[MACE-MPA-0 (machine-learned potential)] tetragonal ScTaO4 (space group I-4m2, tetragonal): bulk modulus = 165 GPa
[rigid-ion Morse (force field)] orthorhombic TiSn3O8 (space group C222, orthorhombic): bulk modulus = 173 GPa
[GGA-PBE] cubic AlIn3N4 (space group P-43m, cubic): bulk modulus = 138 GPa
[PET-MAD-S 1.6 (machine-learned potential)] AuCuSn8 (space group C222): bulk modulus = 54 GPa
[r2SCAN+D3(BJ)] tetragonal SrCaSbI (space group P4/mmm, tetragonal): bulk modulus = 32 GPa
[r²SCAN] 3C-AlN: bulk modulus = 210 GPa [measured: AlN (wurtzite, P63mc): bulk modulus = 208 GPa (powder, high-pressure XRD)]
[GGA-PBE] rhombohedral Pb4TeSe3 (space group R3m, rhombohedral): bulk modulus = 31 GPa
[MACE-MPA-0 (machine-learned potential)] MnSTe (space group Pca21): bulk modulus = 34 GPa